| crystal | space group | system | functional | remark | volume [Å³ per atom] | experiment |
|---|---|---|---|---|---|---|
| VRu2Ga | Fm-3m | - | PBEsol | - | 13 | - |
| In3AuCu2Pd3Hf3 | Imm2 | - | r2SCAN | - | 17 | - |
| Ni8Ga | I4/mmm | - | HSE06 | doubtful | 11 | - |
| FeKF6 | R-3m | - | r2SCAN+rVV10 | - | 13 | - |
| YSeF | P-6m2 | - | PET-MAD-S 1.6 (machine-learned potential) | - | 18 | YSeF (Pnma): volume 21.28 Å³/atom (diffraction) |
| GeS2 | Fdd2 | - | r2SCAN | - | 28 | volume 24.82 Å³/atom (diffraction) |
| NiRuMo2 | Pmmm | - | LDA | - | 13 | - |
| In2CO | R-3m | - | PBEsol | - | 15 | - |
| Bi2ScNaO6 | R3 | biaxially strained by -3% in the (0001) plane | PBEsol | - | 14 | - |
| VTaN2 | P31m | - | r2SCAN | - | 10 | - |
| Cu3Ir4 | R3 | - | r2SCAN+SOC | - | 13 | - |
| MnPt2Ga | Fm-3m | - | PBEsol | - | 14 | - |